First-principles data

We ran MACE-MPA-0+D3(BJ) (machine-learned potential) on MnSe in Cmc2_1 (remark: doubtful) and found that its isotropic shear modulus μ (Hill approximation) is 10.97 GPa, its polycrystalline Young's modulus (Hill) is 30.29 GPa, its ν_VRH is 0.381, its speed of sound (longitudinal, polycrystalline) is 3.605 km/s, its transverse elastic wave velocity in the polycrystal is 1.581 km/s and its θ_D from the mean sound velocity is 181.0 K. Measurements on MnSe (cubic, Fm-3m) find a Debye temperature of 360 K.
We ran EAM (force field) on Fe3CoPt4Ag4 in Pmm2 and found that its isotropic shear modulus μ (Hill approximation) is 63.79 GPa, its polycrystalline Young's modulus (Hill) is 171.9 GPa, its ν_VRH is 0.348, its speed of sound (longitudinal, polycrystalline) is 4.407 km/s, its transverse elastic wave velocity in the polycrystal is 2.130 km/s and its θ_D from the mean sound velocity is 294.6 K.
When Pb3Ge7 in Cm is calculated with PET-MAD-S 1.6 (machine-learned potential), the isotropic shear modulus μ (Hill approximation) is 23.18 GPa, the polycrystalline Young's modulus (Hill) is 59.98 GPa, the ν_VRH is 0.294, the speed of sound (longitudinal, polycrystalline) is 3.444 km/s, the transverse elastic wave velocity in the polycrystal is 1.862 km/s and the θ_D from the mean sound velocity is 203.6 K.
When In3PAs2 in I-4m2 is calculated with GFN1-xTB (tight binding), the isotropic shear modulus μ (Hill approximation) is 16.86 GPa, the polycrystalline Young's modulus (Hill) is 46.07 GPa, the elastic modulus C11 is 84.37 GPa, the elastic modulus C12 is 37.65 GPa, the elastic modulus C13 is 49.70 GPa and the elastic modulus C33 is 72.85 GPa.
We ran MACE-MPA-0 (machine-learned potential) on MgSiN2 in R3m and found that its isotropic shear modulus μ (Hill approximation) is 61.71 GPa, its polycrystalline Young's modulus (Hill) is 161.6 GPa, its elastic modulus C11 is 251.0 GPa, its elastic modulus C12 is 83.63 GPa, its elastic modulus C13 is 62.21 GPa and its elastic modulus C33 is 361.5 GPa. As measured, MgSiN2 (Pna21) has a shear modulus of 113 GPa (powder) and a Young's modulus of 281 GPa (powder).
We ran PET-OMat-S (machine-learned potential) on Ti3Cr3Al2C4 in P3m1 and found that its isotropic shear modulus μ (Hill approximation) is 107.9 GPa, its polycrystalline Young's modulus (Hill) is 265.9 GPa, its elastic modulus C11 is 315.5 GPa, its elastic modulus C12 is 90.89 GPa, its elastic modulus C13 is 101.1 GPa and its elastic modulus C33 is 275.4 GPa.
We ran PET-OMAD-S (machine-learned potential) on NbSiC2 in R3m and found that its isotropic shear modulus μ (Hill approximation) is 76.48 GPa, its polycrystalline Young's modulus (Hill) is 203.1 GPa, its elastic modulus C11 is 332.0 GPa, its elastic modulus C12 is 104.7 GPa, its elastic modulus C13 is 132.1 GPa and its elastic modulus C33 is 370.9 GPa.
When GaB3SbN3 in R3m is calculated with PET-OMat-S (machine-learned potential), the isotropic shear modulus μ (Hill approximation) is 36.46 GPa, the polycrystalline Young's modulus (Hill) is 94.14 GPa, the elastic modulus C11 is 265.3 GPa, the elastic modulus C12 is 71.46 GPa, the elastic modulus C13 is 46.61 GPa and the elastic modulus C33 is 49.14 GPa.
We ran PET-OMat-S (machine-learned potential) on PbSi4 in R3m and found that its isotropic shear modulus μ (Hill approximation) is 34.38 GPa, its polycrystalline Young's modulus (Hill) is 87.13 GPa, its ν_VRH is 0.267, its speed of sound (longitudinal, polycrystalline) is 4.951 km/s, its transverse elastic wave velocity in the polycrystal is 2.790 km/s and its θ_D from the mean sound velocity is 320.2 K.
We ran PET-OMat-S (machine-learned potential) on Ga4As3Sb in Amm2 and found that its isotropic shear modulus μ (Hill approximation) is 34.28 GPa, its polycrystalline Young's modulus (Hill) is 84.78 GPa, its ν_VRH is 0.237, its Vickers hardness (empirical model) is 5.177 GPa, its speed of sound (longitudinal, polycrystalline) is 4.406 km/s and its transverse elastic wave velocity in the polycrystal is 2.588 km/s.
When MnCoPtNi in Pmm2 is calculated with PET-OMat-S (machine-learned potential), the isotropic shear modulus μ (Hill approximation) is 74.61 GPa, the polycrystalline Young's modulus (Hill) is 187.5 GPa, the ν_VRH is 0.257, the speed of sound (longitudinal, polycrystalline) is 4.351 km/s, the transverse elastic wave velocity in the polycrystal is 2.490 km/s and the θ_D from the mean sound velocity is 353.2 K.
We ran SevenNet-0 (machine-learned potential) on spinel ZnGa2O4 in Fd-3m and found that its isotropic shear modulus μ (Hill approximation) is 63.54 GPa, its polycrystalline Young's modulus (Hill) is 168.9 GPa, its elastic modulus C11 is 214.7 GPa, its elastic modulus C12 is 140.2 GPa, its elastic modulus C44 is 90.84 GPa and its ν_VRH is 0.329. As measured, it has a Young's modulus of 227 GPa (polycrystal).
When Fe3Pd5 in Pm is calculated with MACE-MPA-0 (machine-learned potential), the isotropic shear modulus μ (Hill approximation) is 54.87 GPa, the polycrystalline Young's modulus (Hill) is 146.9 GPa, the ν_VRH is 0.339, the speed of sound (longitudinal, polycrystalline) is 4.737 km/s, the transverse elastic wave velocity in the polycrystal is 2.337 km/s and the θ_D from the mean sound velocity is 320.7 K.
When antifluorite Mg2Sn is calculated with DFT (r2SCAN), the isotropic shear modulus μ (Hill approximation) is 36.02 GPa, the polycrystalline Young's modulus (Hill) is 85.71 GPa, the elastic modulus C11 is 87.87 GPa, the elastic modulus C12 is 25.13 GPa and the elastic modulus C44 is 39.50 GPa. Experiment gives it a shear modulus of 34.2 GPa (single crystal, isotropic average of measured single-crystal elastic constants), a C11 of 82.4 GPa, a C12 of 20.8 GPa and a C44 of 36.6 GPa (300 K).
When SrCaHf2O6 in P4/mmm is calculated with SevenNet-0 (machine-learned potential), the isotropic shear modulus μ (Hill approximation) is 90.15 GPa, the polycrystalline Young's modulus (Hill) is 229.2 GPa, the elastic modulus C11 is 341.8 GPa, the elastic modulus C12 is 82.05 GPa, the elastic modulus C13 is 79.78 GPa and the elastic modulus C33 is 338.4 GPa.
We ran MACE-MPA-0 (machine-learned potential) on PbGeTi2O6 in P4/mmm and found that its isotropic shear modulus μ (Hill approximation) is 75.14 GPa, its polycrystalline Young's modulus (Hill) is 195.9 GPa, its elastic modulus C11 is 274.4 GPa, its elastic modulus C12 is 115.6 GPa, its elastic modulus C13 is 111.3 GPa and its elastic modulus C33 is 269.8 GPa.